{"formula": "cubic In1 Mn1 Pd2", "sg": "Fm-3m", "xc": "r2SCAN", "average volume per atom [Å³ per atom]": 16}
{"formula": "cubic Ge1 Pt2", "sg": "Fm-3m", "xc": "r2SCAN", "average volume per atom [Å³ per atom]": 17}
{"formula": "orthorhombic molybdenum trioxide (MoO3)", "sg": "Ama2", "xc": "r2SCAN+rVV10", "average volume per atom [Å³ per atom]": 12, "expt.": "MoO3 (Pnma): volume 12.68 Å³/atom (diffraction)"}
{"formula": "Zn3Te2Br2", "sg": "P-4m2", "xc": "r2SCAN+rVV10", "average volume per atom [Å³ per atom]": 28}
{"formula": "tetragonal CsPb2Cl5", "sg": "I4/mcm", "xc": "r2SCAN", "average volume per atom [Å³ per atom]": 31, "expt.": "volume 30.19 Å³/atom (223 K, diffraction)"}
{"formula": "cubic Be2 Cu1 Ni1", "sg": "Fm-3m", "xc": "PBE", "average volume per atom [Å³ per atom]": 9}
{"formula": "orthorhombic calcium magnesium silicide (CaMgSi)", "sg": "Pnma", "xc": "PBEsol", "average volume per atom [Å³ per atom]": 22, "expt.": "volume 22.93 Å³/atom (296 K, diffraction)"}
{"formula": "NaNbB2O6", "sg": "P21", "xc": "r2SCAN", "average volume per atom [Å³ per atom]": 13}
{"formula": "TiCuAl4", "sg": "P4/nmm", "xc": "r2SCAN", "average volume per atom [Å³ per atom]": 15}
{"formula": "tetragonal gallium antimonate (GaSbO4)", "sg": "P-421m", "xc": "optB86b-vdW", "average volume per atom [Å³ per atom]": 11}
{"formula": "cubic Ir1 Th3", "sg": "Pm-3m", "xc": "PBE", "average volume per atom [Å³ per atom]": 27}
{"formula": "RhSiTe", "sg": "P-3m1", "xc": "r2SCAN+D4", "average volume per atom [Å³ per atom]": 21}
{"formula": "rhombohedral B1 Li1 O4 Si1", "sg": "R3", "xc": "r2SCAN", "average volume per atom [Å³ per atom]": 9, "expt.": "B1 Li1 O4 Si1 (I-4): volume 9.29 Å³/atom (diffraction)"}
{"formula": "HfPdGe", "sg": "Pnma", "xc": "r2SCAN", "average volume per atom [Å³ per atom]": 17}
{"formula": "Zn2GaAl3O8", "sg": "R-3m", "xc": "r2SCAN", "average volume per atom [Å³ per atom]": 10}
{"formula": "rocksalt nickel hydride", "xc": "r2SCAN", "average volume per atom [Å³ per atom]": 6}